{"formula": "ordered GaTe0.5Se0.5", "sg": "R3m", "xc": "r²SCAN+rVV10", "volume per atom [Å³ per atom]": 27}
{"formula": "Ru2CoNiAl4", "sg": "Cmmm", "case": "-2% biaxial strain in the (001) plane", "xc": "DFT (PBEsol)", "average DOS within approximately ±0.2 eV of the Fermi level [states/eV per atom]": 0.495, "strain energy [meV atom⁻¹]": 11.18, "mean in-plane normal stress in the tension-positive convention [GPa]": -7.090}
{"formula": "Ga3AlSb4", "sg": "Cm", "xc": "HSE06@PBE", "computed VBM–CBM gap [eV]": 0.9}
{"formula": "Cu2OSe", "sg": "P-4m2", "case": "+6.75% shear strain between [100] and [001]", "xc": "DFT (PBEsol)", "average DOS within approximately ±0.2 eV of the Fermi level [states/eV per atom]": 0.439, "average Fermi velocity [10⁵ m/s]": 4.668}
{"formula": "rhombohedral BiAlO3", "sg": "R3c", "case": "at 2.5 GPa", "xc": "HSE06@PBE", "computed VBM–CBM gap [eV]": 4.0}
{"formula": "Ba3SnTi2O9", "sg": "P4/mmm", "case": "at 16 GPa", "xc": "DFT (PBE)", "lattice parameter along the a axis [Å]": 3.968, "c-axis lattice parameter [Å]": 11.87, "density [g/cc]": 6.844, "mean NN distance [Å]": 2.125, "shortest Ti–neighbor distance in the first coordination shell [Å]": 1.928, "longest Ti–neighbour distance in the first coordination sphere [Å]": 1.984}
{"formula": "CaHfO2S", "sg": "P4/mmm", "case": "at 3 GPa", "xc": "DFT-LDA", "G_VRH [GPa]": 78.97, "VRH Young's modulus [GPa]": 202.7, "C11 [GPa]": 423.0, "C12 [GPa]": 96.69, "C13 [GPa]": 40.00}
{"formula": "BaCoP", "sg": "P213", "xc": "DFT (PBE)", "magnetic moment [μB per atom]": 0.0}
{"formula": "ordered Hf0.5Zr0.5N", "sg": "P4/mmm", "xc": "DFT (PBE)", "C13 [GPa]": 112.9, "C33 [GPa]": 562.0, "C44 [GPa]": 117.4, "Poisson's ratio (Voigt–Reuss–Hill average)": 0.253, "isotropic aggregate VP [km s⁻¹]": 6.687, "isotropic aggregate VS [km s⁻¹]": 3.843}
{"formula": "B2 TiPt", "xc": "r²SCAN+rVV10", "volume per atom [Å³ per atom]": 16, "experiment": "volume 16.26 Å³/atom (diffraction)"}
{"formula": "2H-Ag", "case": "+1.5% biaxial strain in the (11-20) plane", "xc": "r²SCAN+D3(BJ)", "average DOS within approximately ±0.2 eV of the Fermi level [states/eV per atom]": 0.275, "average Fermi velocity [10⁵ m/s]": 13.98}
{"formula": "TiRu2Cu", "sg": "P4/mmm", "xc": "PET-MAD-S 1.6 (machine-learned potential)", "heat of formation [eV/atom]": -0.2}
{"formula": "Sn4SSe3", "sg": "Pm", "xc": "r²SCAN+rVV10", "volume per atom [Å³ per atom]": 26}
{"formula": "LiMn5O8", "sg": "R3m", "xc": "PBE+U", "lattice parameter along the a axis [Å]": 6.003, "c-axis lattice parameter [Å]": 15.03}
{"formula": "NaCsTe", "sg": "P4/nmm", "xc": "DFT (PBE)", "heat of formation [eV/atom]": -0.7}
{"formula": "OsFeSb3As", "sg": "Pm", "case": "-1.5% uniaxial strain along [010]", "xc": "DFT (PBEsol)", "longest As–neighbour distance in the first coordination sphere [Å]": 2.786, "average lateral strain [%]": 0.272}
{"formula": "Nb2ZrO6", "sg": "Immm", "case": "-1.5% biaxial strain in the (001) plane", "xc": "DFT (PBE)", "volume per atom [Å³ per atom]": 10}
{"formula": "ordered MgS0.5Te0.5", "sg": "P3m1", "case": "-2% biaxial strain in the (11-20) plane", "xc": "DFT (PBEsol)", "strain along the (11-20) plane normal [%]": 2.277}
{"formula": "CV2", "sg": "P-3m1", "case": "+2.25% biaxial strain in the (0001) plane", "xc": "DFT (PBEsol)", "volume per atom [Å³ per atom]": 11, "experiment": "unstrained CV2 (Pbcn): volume 10.99 Å³/atom (diffraction)"}
{"formula": "RuNi", "sg": "P4/mmm", "xc": "r2SCAN meta-GGA", "volume per atom [Å³ per atom]": 12}
{"formula": "SiC", "sg": "R-3m", "xc": "GFN1-xTB (tight binding)", "G_VRH [GPa]": 124.9, "VRH Young's modulus [GPa]": 309.3, "C11 [GPa]": 382.0, "C12 [GPa]": 105.7, "C13 [GPa]": 85.02, "C33 [GPa]": 459.9, "experiment": "SiC (6-layer polytype, P63mc): Young's modulus 421 GPa (ceramic, 298 K, densified with 0.5 wt% B4C and 2 wt% C, mostly 6H with some 15R); SiC (hexagonal (α)): shear modulus 192 GPa (ceramic, 293 K, high purity, hot-pressed powder)"}
{"formula": "ordered ZnS0.75Te0.25", "sg": "Cm", "xc": "DFT (PBE)", "volume per atom [Å³ per atom]": 22}
{"formula": "BaAu4P2", "sg": "R-3m", "xc": "RPBE+D3", "remark": "doubtful: it includes the strain energy of another functional's geometry", "heat of formation [eV/atom]": -0.2}
{"formula": "ScInGa2O6", "sg": "R3", "xc": "HSEsol", "computed VBM–CBM gap [eV]": 4.5}